DFT results

With r²SCAN+rVV10, we obtain for CoPt3 (space group R-3m) a net moment of 0.8 μB/atom. In the lab, Co0.25Pt0.75 (Pm-3m) shows a saturation moment per atom of 0.61 μB.
With r²SCAN+D3(BJ)-ATM, we obtain for a Sn atom occupying an Al lattice site (next to 6 Al and 6 Cu) in Cu3Al4 (space group R-3m) (6.25% Sn substitution) a density of states within about 0.4 eV of the Fermi level of 0.292 states/eV per atom.
With r2SCAN meta-GGA, we obtain for In4SbTe3 (space group I4/mmm) a volume of 30 Å³/atom.
Calculations on a Sc atom occupying a Ta lattice site in TaIrSi (space group Pnma) (1 in every 8 substituted) with r2SCAN meta-GGA yield a lattice constant a of 6.399 Å, a lattice constant b of 3.811 Å, a lattice constant c of 7.278 Å, a mean distance from the doped site to its 15 nearest neighbours of 2.973 Å and a change in volume per atom of 0.813 %.